Computed values

With DFT-LDA, we obtain for HfSi$_{3}$C$_{4}$ (space group Amm2) (Imm2-type order, 42% pairs of dissimilar atoms) a volume of 11.4 Å³/atom.
Calculations on CuAg5As2S8 (space group C2) (at 2 GPa) with HSE yield a volume of 21.4 Å³/atom.
With GGA-PBEsol, we obtain for Fe$_{5}$In (space group P4/mmm) a volume of 12.4 Å³/atom.
Calculations on Sn$_{3}$TeSe$_{5}$ (space group R3) with rev-vdW-DF2 yield a volume of 27.2 Å³/atom.
Calculations on Sn$_{2}$Ge (space group Fm-3m) with SevenNet-0 (machine-learned potential) yield a volume of 28.2 Å³/atom.
With MACE-MPA-0 (machine-learned potential), we obtain for scheelite-type SrMoO$_{4}$ (under 16 GPa) a volume of 13.0 Å³/atom. Experimentally, SrMoO4 (I41/a) at ambient pressure has a volume of 14.55 Å³/atom (diffraction).
With GGA-PBEsol, we obtain for RuPd$_{3}$Ge$_{2}$Si$_{2}$ (space group P4mm) (+1.5% (001) biaxial strain) a volume of 14.6 Å³/atom.
With GGA-PBEsol, we obtain for AuSb$_{3}$O$_{6}$ (space group P2/m) (under 5 GPa) a volume of 13.9 Å³/atom.
With SevenNet-0 (machine-learned potential), we obtain for La$_{2}$NiVO$_{6}$ (space group R-3) (under 4.5 GPa) a volume of 11.9 Å³/atom.
Calculations on cubic CsPbBr$_{3}$ (space group Pm-3m) with GGA-PBEsol yield a volume of 40.4 Å³/atom. As measured, it has a volume of 40.45 Å³/atom (diffraction).
Calculations on C$_{6}$H$_{5}$I$_{2}$N (space group P2$_{1}$2$_{1}$2$_{1}$) (+2% (010) biaxial strain) with r2SCAN+D3(BJ) yield a volume of 14.6 Å³/atom. Experiment gives unstrained C6H5I2N (P212121) a volume of 14.58 Å³/atom (200 K, diffraction).
Calculations on Ru$_{2}$NiAl (space group Fm-3m) (+0.5% (001) biaxial strain) with GGA-PBEsol yield a volume of 12.6 Å³/atom.
With r2SCAN+rVV10, we obtain for TaFeNi2 (space group P4/mmm) a volume of 12.0 Å³/atom.
Calculations on ordered Mg$_{0.2}$Zn$_{0.8}$O (space group Immm) (-1% (001) biaxial strain) with r²SCAN yield a volume of 9.6 Å³/atom.
With PET-OMat-S (machine-learned potential), we obtain for Co$_{2}$Cu$_{3}$NiAl$_{6}$ (space group Pm) (uniaxial strain ∥ [001]: +1.5%) a volume of 12.5 Å³/atom.
Calculations on PbRuO$_{3}$ (space group P2$_{1}$/m) with DFT-LDA yield a volume of 12.5 Å³/atom.
Calculations on antifluorite Mg$_{2}$C with HSE yield a volume of 13.2 Å³/atom.
With PET-OMAD-S (machine-learned potential), we obtain for HfV$_{3}$Al$_{2}$C$_{2}$ (space group P3m1) a volume of 12.8 Å³/atom.
Calculations on Ta$_{2}$Si (space group I4/mcm) (uniaxial strain ∥ [110]: +1.6%) with r2SCAN+SOC yield a volume of 16.1 Å³/atom.
With r²SCAN, we obtain for ordered MgPbS$_{0.5}$Se$_{1.5}$ (space group P3m1) a volume of 31.1 Å³/atom.
Calculations on Zn$_{2}$TiO$_{4}$ (space group I4/mmm) with MACE-MPA-0 (machine-learned potential) yield a volume of 11.4 Å³/atom. In the lab, Zn2TiO4 (P4322) shows a volume of 10.81 Å³/atom (diffraction).
With PET-OMAD-S (machine-learned potential), we obtain for Hf$_{2}$CS MAX phase (-3% (0001) biaxial strain) a volume of 13.9 Å³/atom.
Calculations on NbMo$_{5}$W$_{3}$ (space group Imm2) with GGA-PBEsol yield a volume of 15.6 Å³/atom.
With PET-OMat-S (machine-learned potential), we obtain for ordered Cd$_{0.5}$Hg$_{0.5}$Se$_{0.5}$Te$_{0.5}$ (space group Pmm2) a volume of 33.5 Å³/atom.